{"formula": "Fe₃AlInSi₃", "sg": "P1̄", "case": "(001) biaxial strain, ε = +1%", "xc": "HSE06", "lattice constant a [Å]": 4.612, "lattice parameter b [Å]": 6.477, "cell length c [Å]": 7.602, "mass density [g/cc]": 6.403, "average nearest-neighbor distance [Å]": 2.310, "minimum first-shell coordination distance d_min of Fe [Å]": 2.220}
{"formula": "InSb", "sg": "Cmcm", "case": "under 4 GPa pressure", "expt.": "InSb (F-43m) at ambient pressure: density = 5.775 g/cm³ (298 K)", "xc": "r2SCAN", "lattice constant a [Å]": 5.953, "lattice parameter b [Å]": 6.152, "cell length c [Å]": 17.15, "mass density [g/cc]": 7.505, "average nearest-neighbor distance [Å]": 2.953, "minimum first-shell coordination distance d_min of Sb [Å]": 2.916}
{"formula": "β′-TaRu", "case": "+0.75% axial strain in the [001] direction", "expt.": "unstrained TaRu (L1_0, P4/mmm): density = 14.83 g/cm³; unstrained TaRu (P4/mmm): a = 3.02, c = 3.37 Å (diffraction)", "xc": "r2SCAN", "lattice constant a [Å]": 3.040, "cell length c [Å]": 3.422, "mass density [g/cc]": 14.80, "average nearest-neighbor distance [Å]": 2.748, "minimum first-shell coordination distance d_min of Ta [Å]": 2.748, "d_max from Ta to its first coordination shell [Å]": 3.422}
{"formula": "Se", "sg": "C2/c", "case": "under 2 GPa pressure", "expt.": "Se (phase not stated) at ambient pressure: density = 4.81 g/cm³ (printed as specific gravity)", "xc": "rev-vdW-DF2", "lattice constant a [Å]": 13.41, "lattice parameter b [Å]": 9.815, "cell length c [Å]": 8.933, "mass density [g/cc]": 5.037, "average nearest-neighbor distance [Å]": 2.373, "minimum first-shell coordination distance d_min of Se [Å]": 2.365}
{"formula": "Sc₃HfCo₄", "sg": "Pmmm", "case": "(001) biaxial strain, ε = +0.75%", "xc": "PBEsol", "lattice constant a [Å]": 3.118, "lattice parameter b [Å]": 4.393, "cell length c [Å]": 8.667, "mass density [g/cc]": 7.680, "average nearest-neighbor distance [Å]": 2.648, "minimum first-shell coordination distance d_min of Hf [Å]": 2.621}
{"formula": "Pt₃S₂Te₂Se₂", "case": "free-standing 2D crystal", "xc": "r2SCAN", "lattice constant a [Å]": 3.726, "lattice parameter b [Å]": 19.29, "average nearest-neighbor distance [Å]": 2.475, "thickness d from the bottommost to the topmost atom [Å]": 3.301, "minimum first-shell coordination distance d_min of Pt [Å]": 2.385, "d_max from Pt to its first coordination shell [Å]": 2.687}
{"formula": "MAX-phase Ti₂GaN", "case": "+0.75% axial strain in the [0001] direction", "expt.": "unstrained Ti2GaN (P63/mmc): density = 5.75 g/cm³ (theoretical density from lattice parameters); unstrained Ti2GaN (hexagonal, P63/mmc): a = 3 Å", "xc": "r2SCAN", "lattice constant a [Å]": 2.991, "cell length c [Å]": 13.35, "mass density [g/cc]": 5.761, "average nearest-neighbor distance [Å]": 2.255, "minimum first-shell coordination distance d_min of N [Å]": 2.081, "d_max from N to its first coordination shell [Å]": 2.081}
{"formula": "C₃₀H₃₂N₂O₂", "sg": "P1̄", "case": "under 1 GPa pressure", "xc": "r2SCAN+D3(BJ)", "lattice constant a [Å]": 7.257, "cell length c [Å]": 9.699, "mass density [g/cc]": 1.445, "average nearest-neighbor distance [Å]": 1.149, "minimum first-shell coordination distance d_min of H [Å]": 1.079, "d_max from H to its first coordination shell [Å]": 1.094}
{"formula": "Mo₃WO₁₂", "sg": "Cm", "case": "(001) biaxial strain, ε = +2%", "xc": "r2SCAN+rVV10", "lattice constant a [Å]": 7.886, "lattice parameter b [Å]": 7.554, "cell length c [Å]": 7.054, "mass density [g/cc]": 5.534, "average nearest-neighbor distance [Å]": 1.772, "minimum first-shell coordination distance d_min of Mo [Å]": 1.673}
{"formula": "YTiF₆", "sg": "Fm3̄m", "xc": "r2SCAN", "lattice constant a [Å]": 8.283, "mass density [g/cc]": 2.930, "average nearest-neighbor distance [Å]": 1.995}
{"formula": "LiMgFeO3", "sg": "Imm2", "case": "+0.75% uniaxial strain along [001]", "xc": "r2SCAN", "lattice constant a [Å]": 2.953, "lattice parameter b [Å]": 4.068, "cell length c [Å]": 8.988, "mass density [g/cc]": 4.154, "average nearest-neighbor distance [Å]": 2.033, "minimum first-shell coordination distance d_min of O [Å]": 2.026}
{"formula": "Hf₂PdSb₃", "sg": "P4̄m2", "xc": "r2SCAN", "lattice constant a [Å]": 3.937, "cell length c [Å]": 8.544, "mass density [g/cc]": 10.39, "average nearest-neighbor distance [Å]": 2.898}
{"formula": "YZrSbO₆", "sg": "P312", "xc": "HSE06", "lattice constant a [Å]": 5.347, "cell length c [Å]": 4.822, "mass density [g/cc]": 5.534, "average nearest-neighbor distance [Å]": 2.037}
{"formula": "Ba₂CuAuAs₂", "sg": "C2/m", "xc": "PBEsol", "lattice constant a [Å]": 19.75, "lattice parameter b [Å]": 4.399, "cell length c [Å]": 7.630, "mass density [g/cc]": 7.440, "average nearest-neighbor distance [Å]": 2.787, "conventional unit cell angle β [deg]": 112.7}
{"formula": "Sr₂MnWO₆", "sg": "P2₁/c", "case": "(100) biaxial strain, ε = +2.4%", "expt.": "Sr2MnWO6 (P21/c): a = 5.676 Å (powder, 295 K, X-ray diffraction, on the paper's own axes); unstrained Sr2MnWO6 (cubic, (NH4)3FeF6 type, Fm-3m): density = 6.59 g/cm³ (calculated from lattice constant)", "xc": "HSE06", "remark": "not the ground state", "lattice constant a [Å]": 5.639, "lattice parameter b [Å]": 5.828, "cell length c [Å]": 10.04, "mass density [g/cc]": 6.367, "average nearest-neighbor distance [Å]": 2.069, "minimum first-shell coordination distance d_min of W [Å]": 1.920}
{"formula": "WMoO₆", "sg": "R3m", "case": "(0001) biaxial strain, ε = -1.5%", "xc": "HSE06", "lattice constant a [Å]": 5.308, "cell length c [Å]": 13.54, "mass density [g/cc]": 5.667, "average nearest-neighbor distance [Å]": 1.761, "minimum first-shell coordination distance d_min of Mo [Å]": 1.751, "d_max from Mo to its first coordination shell [Å]": 1.751}
{"formula": "Fe₅Ge₂", "sg": "Ibam", "case": "(001) biaxial strain, ε = +2%", "xc": "PBEsol", "lattice constant a [Å]": 5.775, "lattice parameter b [Å]": 11.36, "cell length c [Å]": 5.154, "mass density [g/cc]": 8.338, "average nearest-neighbor distance [Å]": 2.458, "minimum first-shell coordination distance d_min of Fe [Å]": 2.452}
{"formula": "Ti₆Cr₇", "sg": "R3̄m", "xc": "PBEsol", "lattice constant a [Å]": 4.764, "cell length c [Å]": 26.78, "mass density [g/cc]": 6.161, "average nearest-neighbor distance [Å]": 2.494}
{"formula": "Hf₄Zr₂FeAs₂", "sg": "Amm2", "case": "-3% axial strain in the [010] direction", "xc": "r2SCAN", "lattice constant a [Å]": 3.546, "lattice parameter b [Å]": 12.56, "cell length c [Å]": 7.550, "mass density [g/cc]": 10.89, "average nearest-neighbor distance [Å]": 2.705, "minimum first-shell coordination distance d_min of Zr [Å]": 2.558}
{"formula": "LiCrO₂", "sg": "C2/m", "case": "(001) biaxial strain, ε = -0.75%", "xc": "PBEsol", "lattice constant a [Å]": 4.817, "lattice parameter b [Å]": 2.883, "cell length c [Å]": 5.096, "mass density [g/cc]": 4.504, "average nearest-neighbor distance [Å]": 1.997, "minimum first-shell coordination distance d_min of O [Å]": 1.978}
{"formula": "Mg2Zn2CdSe4Te", "sg": "Cm", "case": "R3m order with 40% unlike pairs", "xc": "r2SCAN", "lattice constant a [Å]": 34.82, "lattice parameter b [Å]": 4.212, "cell length c [Å]": 7.286, "mass density [g/cc]": 4.581, "average nearest-neighbor distance [Å]": 2.534}
{"formula": "hexagonal CsNiF₃", "sg": "P6₃/mmc", "case": "FM spin arrangement", "expt.": "CsNiF3 (BaNiO3 type, P63/mmc): a = 6.23, c = 5.22 Å", "xc": "r2SCAN", "lattice constant a [Å]": 6.232, "cell length c [Å]": 5.203, "mass density [g/cc]": 4.717, "average nearest-neighbor distance [Å]": 2.234}
{"formula": "Ti2Pt2InSb", "sg": "I-42d", "case": "+1.2% biaxial strain in the (001) plane", "xc": "HSE06", "lattice constant a [Å]": 6.233, "cell length c [Å]": 12.21, "mass density [g/cc]": 10.11, "average nearest-neighbor distance [Å]": 2.670, "minimum first-shell coordination distance d_min of Ti [Å]": 2.676, "d_max from Ti to its first coordination shell [Å]": 3.117}
{"formula": "Y2Co2CIn2", "sg": "C2/m", "case": "at 5 GPa", "xc": "r2SCAN", "lattice constant a [Å]": 11.10, "lattice parameter b [Å]": 3.844, "cell length c [Å]": 7.285, "mass density [g/cc]": 7.170, "average nearest-neighbor distance [Å]": 2.194, "minimum first-shell coordination distance d_min of Co [Å]": 1.752}
{"formula": "MoWGe₄", "sg": "Cmmm", "case": "under 12 GPa pressure", "xc": "r2SCAN", "lattice constant a [Å]": 4.606, "lattice parameter b [Å]": 8.040, "cell length c [Å]": 4.607, "mass density [g/cc]": 11.10, "average nearest-neighbor distance [Å]": 2.632, "minimum first-shell coordination distance d_min of W [Å]": 2.649}
{"formula": "BiInO₃", "sg": "Pna2₁", "case": "(100) biaxial strain, ε = +2.25%", "expt.": "BiInO3 (Pna21): a = 5.955, b = 5.602, c = 8.386 Å (diffraction, on the paper's own axes)", "xc": "r2SCAN", "lattice constant a [Å]": 5.853, "lattice parameter b [Å]": 5.764, "cell length c [Å]": 8.605, "mass density [g/cc]": 8.507, "average nearest-neighbor distance [Å]": 2.159, "minimum first-shell coordination distance d_min of O [Å]": 2.150}
{"formula": "Pb₃Sn₃Se₄Te₂", "sg": "C2/m", "xc": "r2SCAN", "lattice constant a [Å]": 13.94, "lattice parameter b [Å]": 6.224, "cell length c [Å]": 8.803, "mass density [g/cc]": 7.109, "average nearest-neighbor distance [Å]": 3.070, "conventional unit cell angle β [deg]": 108.7}
{"formula": "Pt₂Ni₃B₂", "sg": "C2/m", "case": "under 4.5 GPa pressure", "xc": "r2SCAN", "lattice constant a [Å]": 7.982, "lattice parameter b [Å]": 3.013, "cell length c [Å]": 6.491, "mass density [g/cc]": 13.54, "average nearest-neighbor distance [Å]": 2.089, "minimum first-shell coordination distance d_min of Pt [Å]": 2.215}
{"formula": "Sc₂BC₂", "sg": "I4/mmm", "case": "(001) biaxial strain, ε = +1.5%", "expt.": "unstrained Sc2BC2 (I4/mmm): a = 3.326, c = 10.674 Å (diffraction)", "xc": "PBEsol", "lattice constant a [Å]": 3.351, "cell length c [Å]": 10.59, "mass density [g/cc]": 3.486, "average nearest-neighbor distance [Å]": 1.770, "minimum first-shell coordination distance d_min of C [Å]": 1.483, "d_max from C to its first coordination shell [Å]": 1.483}
{"formula": "CS₂", "sg": "P4₂/mnm", "case": "under 1.5 GPa pressure", "expt.": "CS2 (Cmce) at ambient pressure: density = 1.554 g/cm³", "xc": "r2SCAN+rVV10", "lattice constant a [Å]": 4.927, "cell length c [Å]": 5.611, "mass density [g/cc]": 1.856, "average nearest-neighbor distance [Å]": 1.549, "minimum first-shell coordination distance d_min of C [Å]": 1.549, "d_max from C to its first coordination shell [Å]": 1.549}
{"formula": "ZnInPO", "sg": "Pmc2₁", "case": "-0.75% axial strain in the [100] direction", "xc": "r2SCAN", "lattice constant a [Å]": 3.857, "lattice parameter b [Å]": 6.226, "cell length c [Å]": 5.908, "mass density [g/cc]": 5.318, "average nearest-neighbor distance [Å]": 2.155, "minimum first-shell coordination distance d_min of P [Å]": 2.293}
{"formula": "Hf₅TaSiC₃", "sg": "P3m1", "xc": "r2SCAN", "lattice constant a [Å]": 3.223, "cell length c [Å]": 17.69, "mass density [g/cc]": 11.87, "average nearest-neighbor distance [Å]": 2.334}